Calculated properties

Formula, Symmetry, System, Theory, Mean atomic volume [Å³ per atom], lab value
δ-molybdenum mononitride, "P6_3mc, No. 186", started as P63mc, PET-OMAD-S (machine-learned potential), 9.8, volume 10.01 Å³/atom (diffraction)